Simulation summary

With r²SCAN+rVV10, we obtain for Sr$_{5}$Cd$_{2}$Sb$_{5}$F [Cmcm] a calculated band gap E$_{g}$ of 0.00 eV. Calculations on LuTeCl [Pmmn] with r²SCAN+rVV10 yield a calculated band gap E$_{g}$ of 1.38 eV. With hybrid DFT (HSE06), we obtain for PdGeIrO$_{6}$ [P$\bar{3}$1c] a calculated band gap E$_{g}$ of 0.00 eV. With hybrid DFT (HSE06), we obtain for Yb(H$_{2}$PO$_{2}$)$_{3}$ [C2/m] a calculated band gap E$_{g}$ of 4.82 eV. With hybrid DFT (HSE06), we obtain for Eu$_{2}$SbH [P4/nmm] a calculated band gap E$_{g}$ of 0.36 eV. Calculations on ordered Cd$_{0.2}$Zn$_{0.8}$Se [I$\bar{4}$m2] with GW (G₀W₀@r²SCAN) yield a calculated band gap E$_{g}$ of 2.38 eV. In the lab, Cd0.2Zn0.8Se (alloy, zincblende, F-43m) shows a band gap of 2.37 eV (film, 300 K, spectroscopic ellipsometry). With hybrid DFT (HSE06), we obtain for lanthanum tungsten nitride (LaWN$_{3}$) [Amm2] a calculated band gap E$_{g}$ of 0.00 eV. As measured, LaWN3 (R3c) has a band gap of 1.2 eV (powder). With hybrid DFT (HSE06), we obtain for NpPtPH [P3m1] a calculated band gap E$_{g}$ of 0.00 eV. With hybrid DFT (HSE06), we obtain for RbNaCoO$_{3}$ [C2/c] a calculated band gap E$_{g}$ of 2.14 eV. With hybrid DFT (HSE06), we obtain for anti-ReO3 copper nitride a calculated band gap E$_{g}$ of 0.87 eV. As measured, it has an optical gap of 1.92 eV (anti-ReO3, UV-vis absorption). Calculations on Pd$_{8}$SnGe$_{2}$ [C2/m] with DFT (r2SCAN) yield a calculated band gap E$_{g}$ of 0.00 eV. With hybrid DFT (HSE06), we obtain for ordered K$_{1.5}$Na$_{0.5}$AgP [Pm] a calculated band gap E$_{g}$ of 1.63 eV. Calculations on Tl$_{3}$LaTm$_{2}$Se$_{6}$ [C2/m] with r²SCAN+rVV10 (remark: 4f levels left out) yield a calculated band gap E$_{g}$ of 1.54 eV. With DFT (r2SCAN), we obtain for Y6MgAl3 [P21/m] a calculated band gap E$_{g}$ of 0.00 eV. Calculations on Pa2O4Se [R-3m] with DFT (r2SCAN) yield a calculated band gap E$_{g}$ of 0.99 eV. Calculations on Cs$_{5}$GaBr$_{6}$ [C2/m] with hybrid DFT (HSE06) yield a calculated band gap E$_{g}$ of 4.91 eV. Calculations on Ho$_{2}$CdGe$_{2}$ [P4/mbm] with hybrid DFT (HSE06) (remark: 4f levels left out) yield a calculated band gap E$_{g}$ of 0.00 eV. Calculations on C$_{17}$H$_{11}$ClO$_{2}$ [P2$_{1}$] with hybrid DFT (HSE06) yield a calculated band gap E$_{g}$ of 3.11 eV. Calculations on HgHfCl$_{6}$ [R$\bar{3}$] with hybrid DFT (HSE06) yield a calculated band gap E$_{g}$ of 3.41 eV. With hybrid DFT (HSE06), we obtain for C$_{14}$H$_{10}$N$_{2}$Se [C2/c] a calculated band gap E$_{g}$ of 3.56 eV. With hybrid DFT (HSE06), we obtain for Mg3MnH7 [P63/mmc] a calculated band gap E$_{g}$ of 3.46 eV. Calculations on Ba3Sr2Mg2 [R-3m] with DFT (r2SCAN) yield a calculated band gap E$_{g}$ of 0.00 eV. Calculations on MnPtCu$_{2}$ [I$\bar{4}$m2] with DFT (r2SCAN) yield a calculated band gap E$_{g}$ of 0.00 eV. With hybrid DFT (HSE06), we obtain for C$_{10}$H$_{8}$Cl$_{3}$NOS [P$\bar{1}$] a calculated band gap E$_{g}$ of 4.39 eV. Calculations on CaSiF6·2H2O [P21/c] with hybrid DFT (HSE06) yield a calculated band gap E$_{g}$ of 8.95 eV. With hybrid DFT (HSE06), we obtain for Na$_{3}$Mo(PO$_{4}$)$_{2}$ [P$\bar{3}$m1] a calculated band gap E$_{g}$ of 3.56 eV. Calculations on ordered Sn$_{0.25}$Ge$_{0.75}$Te [Pmmm] with hybrid DFT (HSE06) yield a calculated band gap E$_{g}$ of 0.00 eV. With DFT (r2SCAN), we obtain for Ni$_{2}$RuRh$_{3}$ [Fddd] a calculated band gap E$_{g}$ of 0.00 eV. Calculations on Rb$_{2}$CdI$_{2}$Cl$_{2}$ [I4/mmm] with r²SCAN+rVV10 yield a calculated band gap E$_{g}$ of 2.82 eV. Calculations on Ag$_{6}$MnGeS$_{8}$ [F$\bar{4}$3m] with DFT (r2SCAN) yield a calculated band gap E$_{g}$ of 0.00 eV. With DFT (r2SCAN), we obtain for Rb2Ag(SCN)3 [P21/c] a calculated band gap E$_{g}$ of 3.54 eV. Calculations on CsMo$_{6}$Te$_{7}$ [R$\bar{3}$] with hybrid DFT (HSE06) yield a calculated band gap E$_{g}$ of 0.00 eV.